First-principles data

crystal; symmetry; theory; remark; result; experiment
L12 Pt3Mn; -; DFT-r2SCAN; -; volume 14.9 Å³ per atom; volume 14.83 Å³/atom (diffraction)
LiAgTa2Te6; C2/m; revPBE; doubtful: it includes the strain energy of another functional's geometry; formation energy -0.32 eV per atom; -